Simulation summary

## bcc Fe (Im-3m)
r²SCAN results
volume: 11.8 Å³ per atom
experimental value: volume 11.76 Å³/atom (298 K, diffraction)

## rhombohedral SnPbSSe (R3m)
LDA results
volume: 25.1 Å³ per atom

## trigonal tantalum carbide (P3m1), P = 6 GPa
GGA-PBEsol results
volume: 13.4 Å³ per atom
experimental value: TaC (Fm-3m) at ambient pressure: volume 11.04 Å³/atom (diffraction)

## manganite (HMnO2)
PBE+U results
volume: 8.7 Å³ per atom
experimental value: volume 8.45 Å³/atom (diffraction)

## rhombohedral TiCrC2 (R-3m), +3% strain applied along the [11-20] axis
GGA-PBE results
remark: doubtful
volume: 9.3 Å³ per atom

## orthorhombic K2Sr8Si3S5 (Fmm2), P = 0.5 GPa
GGA-PBE results
volume: 30.0 Å³ per atom

## Sc3In2Al3N8 (Cm)
MACE-MPA-0 (machine-learned potential) results
volume: 10.8 Å³ per atom

## hexagonal CdSiN2 (P-6m2)
SevenNet-0 (machine-learned potential) results
volume: 13.1 Å³ per atom